1. Rb2BaAu3Sb3 (space group P63/mcm): r2SCAN+rVV10 magnetic moment 0.00 μ_B/atom
2. HfCsIO$_6$ (space group P4$_1$22): r2SCAN+rVV10 magnetic moment 0.00 μ_B/atom
3. Sn2BrCl3 (space group P21/m): r2SCAN+rVV10 magnetic moment 0.00 μ_B/atom
4. PtNa$_2$O$_2$ (space group Immm): r²SCAN atomic volume 13.5 Å^3/atom; vs measured: volume = 13.71 Å³/atom (diffraction)
5. Tl$_4$SiS$_4$ (space group I$\bar{4}$): r2SCAN+rVV10 shear modulus μ 9.2 GPa, Young's modulus 24.5 GPa
6. TiMgSr$_3$N$_4$ (space group Pnna): r2SCAN with independent particles and HSE06's gap, where absorption reaches 1 per μm absorption onset (α = 1 μm⁻¹) 2.92 eV
7. CaAlCH (space group P4/nmm): r²SCAN mass density 2.58 g/cm3, cohesive energy per atom 4.29 eV/atom
8. AuBaSi (space group P2$_1$3): r²SCAN magnetic moment 0.00 μ_B/atom
9. Ag$_3$O (space group P$\bar{3}$1m): r²SCAN magnetic moment 0.00 μ_B/atom
10. 3R-silver aluminate: r²SCAN mass density 6.29 g/cm3, energy above the convex hull of competing phases -59 meV atom⁻¹, cohesive energy per atom 5.22 eV/atom
11. PdSe6Br2 (space group P-1): optB86b-vdW mass density 5.21 g/cm3, energy above the convex hull of competing phases 26 meV atom⁻¹
12. GaTeCl (space group Pmn2$_1$): r2SCAN+D4 calculated Kane energy parameter of the lowest vertical band-to-band transition 0.85 eV
13. Th$_3$La (space group Pm$\bar{3}$m): r2SCAN+rVV10 mass density 10.88 g/cm3, energy above the convex hull of competing phases 42 meV atom⁻¹, cohesive energy per atom 5.78 eV/atom, D(E$_F$) 1.14 per eV per atom
14. InBaRbAs$_2$ (space group C2/m): HSE06 magnetic moment 0.00 μ_B/atom
15. TlTiZrC (space group P$\bar{3}$m1): PBEsol logarithmically averaged phonon energy ħω_log 23.8 meV, λ$_{ep}$⟨(ħω)²⟩ 185 meV²
16. NaNbO2 (space group P63/mmc): rev-vdW-DF2 ΔE$_f$ -2.40 eV/atom